Within rigid-ion Morse (force field), anatase TiO2 (space group I41/amd) (+1.5% shear strain between [100] and [001]) is found to have a lowest optical phonon at the zone centre (negative if imaginary) of 258.1 cm⁻¹.
HfZrSi2O8 (space group Pmm2) was studied in DFT (LDA), where its mean electron mass equals 0.40 electron masses.
SnGe4Te5 (space group Cm) (+1.2% uniaxial strain along [100]) was studied in PET-OMAD-S (machine-learned potential), where its energy relative to the unstrained cell equals 0.433 meV/atom and its uniaxial stress, positive in tension equals 0.394 GPa.
Within vdW-DF2, Cd₂SSe (space group R3m, #160) (strained +5.4% in shear between [112̄0] and [0001]) (remark: doubtful: the gap is so narrow that the bands may be inverted) is found to have a hole mass (harmonic mean over directions) of 0.129 m_e.
Within DFT-PBE, tetragonal PbTiO3 (space group P4mm) is found to have a density of 7.163 g/cm³, a mean distance to the nearest neighbour of 1.993 Å, a lattice constant a of 3.842 Å, a lattice constant c of 4.760 Å and a mean distance from the Pb site to its 12 nearest neighbours of 2.930 Å. As measured, PbTiO3 (P4mm) has a density of 7.9 g/cm³ (single crystal) and a = 3.904, c = 4.152 Å (tetragonal perovskite, 300 K).
AlInN₂ (space group P4/nmm, #129) was studied in DFT-PBE, where its elastic constant C33 equals 253.9 GPa, its elastic constant C44 equals 95.11 GPa, its Poisson's ratio (Hill average) equals 0.271, its longitudinal speed of sound in a polycrystal equals 6.901 km/s, its transverse speed of sound in a polycrystal equals 3.870 km/s and its elastic Debye temperature equals 576.9 K.
A sheet of As2Se3 was studied in vdW-DF2, where its ionization potential equals 5.51 eV.
Within PW91, hafnium oxide (space group P4₂/nmc, #137) (-3.6% isotropic strain within the (001) plane) is found to have a calculated band gap of 4.71 eV. As measured, unstrained HfO2 (phase not stated) has a band gap of 5.8 eV.
PbCdS₂ (space group R3m, #160) was studied in DFT-PBE, where its volume equals 30.8 Å³ per atom.
Within DFT-PBEsol, TaW2 (space group Fmmm) is found to have a calculated band gap of 0.00 eV.
Within DFT (r2SCAN), HfW₂CN₂ (space group P3m1, #156) (under an applied pressure of 9 GPa) is found to have a lattice constant a of 3.039 Å, a lattice constant c of 7.884 Å, a density of 15.43 g/cm³, a mean distance to the nearest neighbour of 2.155 Å, a shortest distance from Hf to its first shell of neighbours of 2.197 Å and a longest distance from Hf to its first shell of neighbours of 2.219 Å.
Within DFT (r2SCAN), Fe (space group I4/mmm) (+1.6% biaxial strain in the (001) plane) is found to have a calculated band gap of 0.00 eV. Experimentally, unstrained Fe (Im-3m) has a band gap of 0 eV (a metal, no gap).
Hf₂ZrTiO₈ (space group I4̄2m, #121) was studied in HSEsol, where its calculated band gap equals 4.96 eV.
Within DFT-PBE, MoGe (space group P213) is found to have a density of 8.955 g/cm³, a mean distance to the nearest neighbour of 2.507 Å, a lattice constant a of 5.000 Å and a mean distance from the Mo site to its 13 nearest neighbours of 2.861 Å.
GaAl₂ (space group P3̄m1, #164) was studied in PET-OMat-S (machine-learned potential), where its volume equals 17.1 Å³ per atom.
PbCdS2O6 (space group Pm) was studied in HSE06@PBE, where its calculated band gap equals 3.85 eV.
Within SevenNet-0 (machine-learned potential), MoWAl₂N₄ (space group P3m1, #156) (-0.75% axial strain in the [0001] direction) is found to have an energy relative to the unstrained cell of 0.548 meV/atom and a uniaxial stress, positive in tension of -1.988 GPa.
Y₂Sc₅GaN₈ (space group P4/mmm, #123) (-1% isotropic strain within the (001) plane) was studied in DFT-PBEsol, where its volume equals 11.7 Å³ per atom.
Within DFT (LDA), SnCdO₂ (space group P4mm, #99) (in the SnMgO₂ lattice) is found to have a hole mass (harmonic mean over directions) of 0.992 m_e.
Within HSE06@PBE, wurtzite GaN (space group P63mc) (+2.4% biaxial strain in the (10-10) plane) is found to have a calculated band gap of 2.48 eV. When unstrained GaN (P63mc) is measured, the band gap is 3.4 eV (bulk).
Within DFT (LDA), Al2PAs (space group P3m1) (+2% biaxial strain in the (0001) plane, other dimensions held) (remark: without LO-TO splitting) is found to have a top optical phonon of 449 cm⁻¹.
InAlPSb (space group P3m1) was studied in PET-OMat-S (machine-learned potential), where its energy of formation equals -0.15 eV per atom.
Within HSE06@PBE, PbAl₂ZrO₆ (space group P4/mmm, #123) is found to have a calculated band gap of 3.22 eV.
Within DFT-PBEsol, Pb5Ge11 (space group P3m1) (+3% biaxial strain in the (0001) plane, other dimensions held) (remark: doubtful: the k-mesh, or the interpolation on it, may be too coarse) is found to have a density of states within about 0.4 eV of the Fermi level of 0.224 states/eV per atom.